First-principles data

compound & space group & system & theory & remark & result & experiment \\
\hline
PbPt7PdRu & I4/mmm, #139 & - & the learned potential PET-MAD, at its own relaxed structure and not DFT's & - & equilibrium volume predicted by a machine-learned interatomic potential 15.85 Å3/atom; MLFF-predicted E_form after MLFF relaxation -0.068 eV per atom; MLIP energy above competing phases (MLIP-relaxed structures) 24 meV atom⁻¹ & - \\
CoO2 & Pbcn & - & r2SCAN meta-GGA & - & G 156 GPa; elastic modulus (E) 390 GPa & - \\
KLaS2 (potassium lanthanum sulfide) & P-3m1, #164 & - & HSE06 hybrid DFT & - & calculated band-gap energy 3.55 eV & KLaS2 (R-3m): band gap = 3.82 eV (doped, band edge in photoluminescence excitation) \\
TaSr2N3 & C2/c, #15 & - & r2SCAN meta-GGA & - & net spin moment 0.00 Bohr magnetons per atom & - \\
CoCu2Sr2O2Se2 & I4/mmm, #139 & - & r2SCAN linear response, Monte Carlo & - & linear-response Néel temperature TN 136 K & - \\
ThMnP & Pnma & - & r2SCAN meta-GGA & - & ΔEf -0.86 eV per atom & - \\
Heusler GaVRu2 & - & - & r2SCAN meta-GGA & - & net spin moment 0.00 Bohr magnetons per atom & - \\
half-Heusler SnPtTh & - & - & r2SCAN meta-GGA & - & calculated density 11.55 g/cm3; energy relative to the most stable decomposition products -110 meV atom⁻¹; cohesive energy (E_coh) 6.14 eV per atom & - \\
IrSeI & Pmmn, #59 & - & r2SCAN+rVV10 & - & calculated band-gap energy 0.00 eV & - \\
Cr5F14 & P4/m & - & DFT (PBE) & - & cell volume per atom 14.8 Å3/atom & - \\
CuCs2Sb & Cmcm, #63 & - & HSEsol & - & calculated density 4.38 g/cm3; energy relative to the most stable decomposition products 124 meV atom⁻¹ & - \\
SnHfO3 & R3m, #160 & - & r2SCAN+rVV10 & - & ΔEf -2.75 eV per atom & - \\
Be2B2O5 & Cmc2_1, #36 & - & G0W0 with the Bethe-Salpeter equation (from r2SCAN) & estimated for the indirect exciton, with the direct one at 10.44 eV & calculated optical gap E_opt from G_0W_0 plus the Bethe-Salpeter equation 10.21 eV & - \\
Tl2PtS2 & Cmc21 & - & r2SCAN+rVV10 & - & ΔEf -0.43 eV per atom & - \\
Ir7Ta2B & Cm, #8 & - & DFT (PBE) & - & calculated density 20.01 g/cm3; energy relative to the most stable decomposition products 23 meV atom⁻¹; cohesive energy (E_coh) 7.96 eV per atom; D(EF) 0.37 per eV per atom & - \\
LiGaTe2 & P41212 & - & r2SCAN+D4 & - & net spin moment 0.00 Bohr magnetons per atom & - \\
AgCaN & Fddd, #70 & - & r2SCAN+rVV10 & - & net spin moment 0.00 Bohr magnetons per atom & - \\
ordered Cs0.2Li0.8F & C2/m, #12 & - & DFT (PBE) & - & ΔEf -2.85 eV per atom & - \\
LiCoAsO4 (lithium cobalt arsenate) & Cmcm, #63 & - & r2SCAN+U & - & maximum atomic magnetic moment μ_max 2.61 μ_B; μ0M 0.00 T; ferromagnetic stabilization energy relative to the lowest competing magnetic order -6 meV per magnetic atom & - \\
RbRhO2 & R-3m & - & DFT (PBE) & - & net spin moment 0.00 Bohr magnetons per atom & - \\
Ga2PdLa & Cmcm, #63 & - & r2SCAN meta-GGA & - & calculated density 7.74 g/cm3; energy relative to the most stable decomposition products 55 meV atom⁻¹; cohesive energy (E_coh) 4.22 eV per atom; D(EF) 0.47 per eV per atom & - \\
TiBAsO6 & P1, #1 & - & r2SCAN meta-GGA & - & ε_elec from r2SCAN 3.22 & - \\
Fe3IrN & Pm-3m & - & r2SCAN meta-GGA & - & maximum atomic magnetic moment μ_max 2.69 μ_B; μ0M 1.95 T; magnitude of the spin polarisation of the Fermi-level density of states 73 %; ferromagnetic stabilization energy relative to the lowest competing magnetic order 54 meV per magnetic atom & - \\
CdAc2Te4 & Fd-3m, #227 & - & DFT (PBE) & - & calculated density 5.95 g/cm3; energy relative to the most stable decomposition products 110 meV atom⁻¹; cohesive energy (E_coh) 3.72 eV per atom & - \\
nitratine (NaNO3) & R-3c & - & r2SCAN+rVV10 & - & net spin moment 0.00 Bohr magnetons per atom & - \\
Ba2MnTeO6 & Fm-3m & transition: Néel & r2SCAN linear response, Monte Carlo & - & linear-response Néel temperature TN 48 K & Néel temperature = 20 K \\
ordered In0.2Ga0.4Al0.4As & C2, #5 & - & HSE06 hybrid DFT & - & calculated lowest direct bandgap 1.81 eV & - \\
Si2CN4 & Aea2, #41 & - & HSE06 hybrid DFT & - & calculated lowest direct bandgap 5.82 eV & - \\
YNi4Si2 & P42/mnm & no spin & r2SCAN meta-GGA & - & cell volume per atom 13.2 Å3/atom & - \\
Lu2NbO6H & P2/c, #13 & - & r2SCAN meta-GGA & - & calculated density 8.00 g/cm3; energy relative to the most stable decomposition products 58 meV atom⁻¹; cohesive energy (E_coh) 6.58 eV per atom & - \\
Ca2ZnMoO6 & R3 & - & HSE06 hybrid DFT & - & calculated band-gap energy 3.87 eV & - \\
RbVF3 & P63/mmc & - & HSE06 hybrid DFT & - & maximum atomic magnetic moment μ_max 2.21 μ_B; μ0M 0.00 T; ferromagnetic stabilization energy relative to the lowest competing magnetic order -93 meV per magnetic atom & - \\